First-principles data

Crystal; Space group; Case; Method; Remark; Result; experiment
Al₂₃VTe₁₃S₂₃; No. 1; -; DFT (r2SCAN); the magnetic order is undecided; "maximum atomic magnetic moment μ_max 1.73 Bohr magnetons; saturation magnetization 0.01 T; energy by which FM order is favored over the best competing order 0.0 meV per magnetic atom"; -
ReSbO₅; No. 82; -; DFT (r2SCAN); -; formation enthalpy -1.56 eV/atom; -
Ru₄TeSe₇; No. 146; -; hybrid DFT (HSE06); -; "computed minimum direct band gap 1.26 eV; computed energy gap including spin-orbit interaction 1.02 eV"; -
titanium diphosphate; No. 14; -; r2SCAN+rVV10; -; "volumetric mass density 2.98 g/cm³; E_hull (compound itself excluded from the hull) -74 meV/atom; cohesive energy per atom 5.90 eV/atom"; TiP2O7 (cubic, Pa-3): density = 3.106 g/cm³ (x-ray data)
paraelectric LiNbO3; R-3c; -; DFT (r2SCAN); -; net magnetic moment μ 0.00 μ_B/atom; -
SrH₂S₄; No. 4; (1 0 0) surface plane; HSE06, as a correction to r2SCAN+rVV10; -; "HSE06 E_vac − E_VBM at the most stable surface 5.47 eV; EA (HSE06) 2.70 eV"; -
BiInSe₃; No. 160; -; G0W0 with spin-orbit coupling; -; computed bandgap energy 0.75 eV; BiInSe3 (alloy, R-3m): band gap = 0.85 eV (film, optical)
aluminium nitride; No. 184; -; DFT (r2SCAN); -; formation enthalpy -1.41 eV/atom; AlN (P63mc): formation enthalpy = -76.5 kcal/mol (298 K)
Ta₇C₆; No. 139; -; DFT (r2SCAN); -; volume 11.8 Å³ per atom; -
LiZr₃₀Ge₈N₁₀Te₄; No. 10; -; DFT (r2SCAN); -; "volumetric mass density 6.75 g/cm³; E_hull (compound itself excluded from the hull) 24 meV/atom; cohesive energy per atom 6.19 eV/atom; Fermi-level density of states 0.38 per eV per atom"; -
IrAsS; No. 31; -; DFT (r2SCAN); -; net magnetic moment μ 0.00 μ_B/atom; -
W2N; P63/mmc; (0001) surface; DFT (r2SCAN); on (0001), next to W; "CH₄ dissociation barrier starting from the gas-phase molecule at the r2SCAN level 1.2 eV; E_ads(dissociated CH₄, adjacent fragments, r2SCAN) -0.32 eV; TS energy for CH₄ bond scission calculated with the r2SCAN meta-GGA 1.20 eV"; -